When CsZnTlF4 (cesium zinc thallium fluoride) in I4mm, #107 is calculated with r2SCAN+SOC, the atomic volume is 18 A^3/atom.
When LaNiSiN in P4/nmm, #129 is calculated with LDA, the atomic volume is 15 A^3/atom.
We ran HISS on GaNbO4 in Pnc2 and found that its atomic volume is 10 A^3/atom. In the lab, GaNbO4 (C2) shows a volume of 12.59 Å³/atom (diffraction).
When Pb2SnS3 (lead tin sulfide) in Immm, #71 (+1% (010) biaxial strain) is calculated with HSE06, the atomic volume is 26 A^3/atom.
We ran r2SCAN+D3(BJ)-ATM on Sc6O (scandium oxide) in P-31m, #162 and found that its atomic volume is 21 A^3/atom.
We ran LDA on BGa2As2Sb in P3m1, #156 and found that its atomic volume is 21 A^3/atom.
When the Mg-Sc-In-Ga compound MgScInGa in Pmmm, #47 is calculated with PBEsol, the atomic volume is 19 A^3/atom.
When MgFeF6 (magnesium iron fluoride) in R-3, #148 is calculated with r2SCAN+rVV10, the atomic volume is 11 A^3/atom.